Cd2SO (space group Pmc21) by B3LYP -> calculated band gap 1.7 eV
LaHfIr2 (space group P4/mmm) by DFT (r2SCAN) -> lowest optical phonon at the zone centre (negative if imaginary) 69.26 cm⁻¹, resistivity from phonons at 300 K (in the basal plane) 39.01 μΩ cm, resistivity from phonons at 300 K (along c) 41.03 μΩ cm, electron-phonon coupling constant λ 0.994, electrons' mean free path at 300 K 3.908 nm
In₃AlNSb₃ (space group No. 38), +4.5% shear strain between [010] and [001] by hybrid DFT (HSE06) -> density of states within about 0.2 eV of the Fermi level 0.158 states/eV per atom, energy relative to the unstrained cell 5.405 meV/atom, shear stress 1.314 GPa
WRu₂Co (space group No. 123) by PET-OMat-S (machine-learned potential) -> lowest optical phonon at the zone centre (negative if imaginary) 111.8 cm⁻¹
Pt₂HfGe₂ (space group No. 139) by WC -> density of states within about 0.2 eV of the Fermi level 0.486 states/eV per atom
Al₃BN₂P₂ (space group No. 8) by DFT (PBEsol) -> energy of formation -0.7 eV/atom
HfZr4Se10 (space group P-3m1), +1% uniaxial strain along [11-20] by rVV10 -> lowest optical phonon at the zone centre (negative if imaginary) 13.70 cm⁻¹
PbSn₅Te₆ (space group No. 12) by DFT (PBEsol) -> bulk modulus 47 GPa
Rb₄NaH₅ (space group No. 166) by PET-MAD-S 1.6+D3(BJ) (machine-learned potential) -> bulk modulus 14 GPa
manganese gallium sulfide (space group No. 82), +3% biaxial strain in the (001) plane by hybrid DFT (HSE06) -> calculated band gap 3.2 eV; vs experimental value: unstrained MnGa2S4 (I-4): band gap 3.75 eV (single crystal, along c, spectroscopic ellipsometry)
Hf₄GeC₂P (space group No. 187) by DFT (PBEsol) (remark: without LO-TO splitting) -> top optical phonon 566 cm-1
KLi2As (space group R3m) by DFT (PBEsol) -> volume 25 Å³/atom
Sn₅S₃Te₂ (space group No. 12) by HISS+SOC (remark: doubtful: the gap is so narrow that the bands may be crossed or inverted) -> calculated smallest direct gap 0.180 eV
La₂Rh₃Ni (space group No. 166) by hybrid DFT (HSE06) -> density of states within about 0.4 eV of the Fermi level 0.454 states/eV per atom
WAl₅ (space group No. 155), +2.4% uniaxial strain along [1-100] by hybrid DFT (HSE06) -> lowest optical phonon at the zone centre (negative if imaginary) 149.4 cm⁻¹
MgMnCo₂ (space group No. 123) by PET-OMat-S (machine-learned potential) -> bulk modulus 129 GPa